Simulation summary

Formula & Symmetry & System & Theory & Remark & Result & experiment \\
\hline
rock-salt zirconium nitride & - & +2.4% (001) biaxial strain, out-of-plane dimension fixed & DFT (r2SCAN) & - & ⟨d_NN⟩ 2.294 Å; shortest N–X distance (X in the first shell) 2.294 Å; distance from N to its farthest first-shell neighbor 2.349 Å & - \\
YScInN3 & P3m1 & - & PET-OMat-S (machine-learned potential) & - & volume 13.1 Å³/atom & - \\
Sn₂CGe & R3m & - & DFT (PBEsol) & - & electronic DOS in a window of about ±0.2 eV centered on the Fermi energy 0.332 states/eV per atom; mean Fermi speed 9.430 10⁵ m/s & - \\
PdFe & R-3m & - & DFT (PBE) & - & magnetic moment per atom 1.59 μ_B/atom & Fe0.5Pd0.5 (alloy, Fm-3m): saturation moment per atom 1.604 μB \\
TiNbCo₆ & P4/mmm & - & DFT (PBE) & - & heat of formation -0.22 eV/atom & - \\
zirconium titanate (ZrTiO₄) & I4̄m2 & - & DFT (PBEsol) & - & volume 12.7 Å³/atom & - \\
MgTiO3 & P4mm & - & AM05 & - & static dielectric constant ε_0 13.0 & MgTiO3 (R-3): static permittivity 16 \\
CdZnWO₄ & Pmc2₁ & - & DFT (PBE) & doubtful & electronic DOS in a window of about ±0.4 eV centered on the Fermi energy 0.399 states/eV per atom & - \\
ScMn₆Sn₄Ge₂ & P6/mmm & - & DFT (PBE) & - & unit-cell edge length a 5.308 Å; lattice parameter c 8.605 Å; crystallographic density D_x 7.865 g/cm^3; ⟨d_NN⟩ 2.621 Å & - \\
rock-salt TiN & Fm-3m & +1% uniaxial strain along [001] & DFT (LDA) & - & volume 9.1 Å³/atom & unstrained TiN (Fm-3m): volume 9.51 Å³/atom (diffraction) \\
Pd₅Hg & P3m1 & (112̄0) biaxial strain, ε = +1% & r2SCAN+rVV10 & doubtful & electronic DOS in a window of about ±0.4 eV centered on the Fermi energy 1.189 states/eV per atom & - \\
AgBiPI & R3m & - & DFT (LDA) & - & volume 25.4 Å³/atom & - \\
Y₂TaNbO₈ & Immm & - & DFT (PBE) & - & unit-cell edge length a 6.484 Å; unit-cell parameter b 6.954 Å; lattice parameter c 7.186 Å; crystallographic density D_x 5.942 g/cm^3; ⟨d_NN⟩ 2.033 Å; shortest Ta–X distance (X in the first shell) 1.965 Å & - \\
wurtzite MgS & P63mc & +1.6% biaxial strain in the (0001) plane & DFT (PBEsol) & - & volume 22.8 Å³/atom & unstrained MgS (Fm-3m): volume 17.61 Å³/atom (diffraction) \\
K₂PtC₂ & P3̄m1 & +2% uniaxial deformation along [112̄0] & PET-OMat-S (machine-learned potential) & - & strain-induced change in total energy 0.912 meV atom⁻¹; longitudinal stress in uniaxial tension (+) or compression (−) 0.587 GPa & - \\
FeAl & Pm-3m & -2% uniaxial strain along [001] & DFT (PBEsol) & - & crystallographic density D_x 6.004 g/cm^3; ⟨d_NN⟩ 2.460 Å; shortest Al–X distance (X in the first shell) 2.460 Å; distance from Al to its farthest first-shell neighbor 2.460 Å; average transverse strain 0.699 % & unstrained FeAl (Pm-3m): density 5.6 g/cm³ \\
GeSe & Pnma & - & DFT (PBEsol) & - & calculated bandgap energy 0.32 eV & band gap 1.08 eV (indirect) \\
InGa₂N₃ & I4̄m2 & -1% uniaxial deformation along [001] & PBE0@PBE & - & calculated min. direct gap 2.456 eV & - \\
YSc₂In₂N₅ & Immm & (100) biaxial strain, ε = +1% & DFT (PBE) & - & directional harmonic mean hole mass ⟨1/m_h*⟩⁻¹ 0.440 mₑ & - \\
NaSr₂SiI & P4mm & sheared by +6.75% between the [100] and [001] axes & DFT (r2SCAN) & - & lowest optical phonon frequency at Γ (imaginary shown as negative) 42.89 cm⁻¹ & - \\
lead nickel tungstate (Pb₂NiWO₆) & Fm3̄m & ε = +2% along [001], all other strain components zero & DFT (PBEsol) & doubtful & directional harmonic mean hole mass ⟨1/m_h*⟩⁻¹ 0.716 mₑ & - \\
CrMoN2 & P-3m1 & - & DFT (PBE) & doubtful & volume 9.1 Å³/atom & - \\
Mn₂AlAs₃ & P6̄m2 & - & PET-OMat-S (machine-learned potential) & without LO-TO splitting & ω_max(Γ) 276 cm⁻¹ & - \\
In2AlSb3 & P3m1 & +2% uniaxial strain along [11-20] & GW (G0W0 from PBE) & doubtful: the step to a band edge, which was taken from another method's bands, may not hold here & calculated min. direct gap 0.879 eV & - \\